Q: What does HSE06 give for intermetallic CoCuAl (#107)?
A: The theoretical band gap E_g is 0.00 eV.

Task: estimate the HSE06 result for F2 Ge1 (#19).
Answer: theoretical band gap E_g 5.25 eV

Task: estimate the PET-MAD-S 1.6+D3(BJ) (machine-learned potential) result for magnesium cadmium zinc sulfide (Mg2Cd4ZnS7) (#160).
Answer: minimum optical phonon frequency ω_min at the Γ point (imaginary modes negative) 24.28 cm^-1, directionally averaged lattice thermal conductivity κ_L at 300 K 7.449 W m⁻¹ K⁻¹, κ_lat ⊥ c at 300 K 8.411 W m⁻¹ K⁻¹, lattice thermal conductivity in the c direction at 300 K 5.524 W m⁻¹ K⁻¹ and direction-averaged lattice contribution to the thermal conductivity at 300 K with every element isotopically pure 7.707 W m⁻¹ K⁻¹

Q: What does r2SCAN give for ScHf3Nb2 (P-62m) (on the lattice of ScHf3Zr2)?
A: The average nearest-neighbor distance is 3.135 Å and the mean bond length between the Nb site and its 12 nearest neighbours is 3.173 Å.

Q: What does PET-OMat-S (machine-learned potential) give for yttrium vanadium nitride (YVN2) (#194)?
A: The cell volume per atom is 11.1 Å3/atom.

Task: estimate the PBEsol result for tantalum vanadium molybdenum sulfide (TaV2MoS6) (#146) (under 5 GPa pressure).
Answer: density of states within about 0.2 eV of the Fermi energy 0.660 states/eV per atom

Q: What does WC give for ordered ZrTa0.5Nb2.5S6 (#1) (remark: doubtful: it includes the strain energy of another functional's geometry)?
A: The E_form is -1.19 eV atom⁻¹.

Task: estimate the HISS result for titanium tantalum carbide (TiTa3C2) (#156) (remark: without LO-TO splitting).
Answer: ω_max(Γ) 696 cm^-1

Q: What does PBEsol give for Hf2TiC3 (I4/mmm)?
A: The density of states within about 0.2 eV of the Fermi energy is 0.140 states/eV per atom, the polycrystalline shear modulus in the Voigt-Reuss-Hill approximation is 185.2 GPa, the aggregate Young's modulus Y (VRH) is 445.4 GPa, the C11 is 494.0 GPa, the C12 is 147.3 GPa and the C13 is 105.2 GPa.

Task: estimate the PBEsol result for CaWSe4 (I41/a).
Answer: bulk modulus K 37 GPa

Task: estimate the HSE06 result for intermetallic MgIr2Sn2 (#164) (biaxially strained by -0.75% in the (11-20) plane).
Answer: minimum optical phonon frequency ω_min at the Γ point (imaginary modes negative) 81.70 cm^-1

Measurements on unstrained LaGaO3 (orthorhombic perovskite, Pnma) find a static permittivity of 26.
Q: What does r2SCAN give for orthorhombic LaGaO3 (#62) (biaxially strained by +0.75% in the (001) plane)?
A: The ε(0) is 27.7.

Task: estimate the HSE06 result for ordered Cr2Al0.5In0.5B2 (#12).
Answer: cell volume per atom 9.8 Å3/atom

Q: What does MS0 give for Hg1 Mn4 S2 Te3 (#160) (keeping the HgZn4S2Te3 lattice)?
A: The magnetic moment per atom is 1.99 μ_B/atom.

Q: What does BEEF-vdW give for GaB2P2Sb (P3m1)?
A: The C13 is 36.24 GPa, the C33 is 247.3 GPa, the C44 is 71.72 GPa, the Voigt-Reuss-Hill Poisson ratio ν_VRH is 0.187, the empirically estimated Vickers hardness is 11.77 GPa and the isotropic aggregate V_P is 6.731 km/s.

Task: estimate the r2SCAN result for cesium lanthanum bismuth selenide (Cs2LaBiSe4) (#10).
Answer: E_form -1.50 eV atom⁻¹

Task: estimate the LDA result for palladium germanide (Pd5Ge) (#12) (keeping the Ni5Ge lattice).
Answer: theoretical band gap E_g 0.00 eV

Q: What does r2SCAN-L give for titanium osmium phosphide (Ti2Os3P2) (#160)?
A: The E_form is -0.43 eV atom⁻¹.

Measurements on unstrained SnS (Pnma) find a volume of 24.31 Å³/atom (diffraction).
Q: What does r2SCAN give for herzenbergite (SnS) (biaxially strained by -2% in the (100) plane)?
A: The cell volume per atom is 24.9 Å3/atom.

Q: What does PBEsol give for ordered BaSrTiTe3.5Se0.5 (#1)?
A: The hole conductivity effective mass (directional harmonic mean) is 0.623 m_0, the polycrystalline shear modulus in the Voigt-Reuss-Hill approximation is 10.93 GPa, the aggregate Young's modulus Y (VRH) is 28.82 GPa, the highest phonon frequency at q = 0 for the cell used in the calculation is 335.9 cm^-1, the Voigt-Reuss-Hill Poisson ratio ν_VRH is 0.319 and the isotropic aggregate V_P is 2.795 km/s.

Q: What does PBEsol give for La5Ag (P4/mmm)?
A: The cell volume per atom is 31.0 Å3/atom.

Q: What does RPA@r2SCAN give for intermetallic Ti2RhPtAl2 (#187) (remark: doubtful: it includes the strain energy of another functional's geometry)?
A: The E_form is -0.84 eV atom⁻¹.

Task: estimate the PBEsol result for Na2YBiTe4 (P2/m) (+1% biaxial strain in the (100) plane).
Answer: strain energy per atom 0.945 meV atom⁻¹ and ⟨σ_∥⟩ (tension positive) 0.475 GPa

Task: estimate the PBEsol result for ordered Cd0.6Zn0.4Se0.4Te0.6 (#44).
Answer: cell volume per atom 29.1 Å3/atom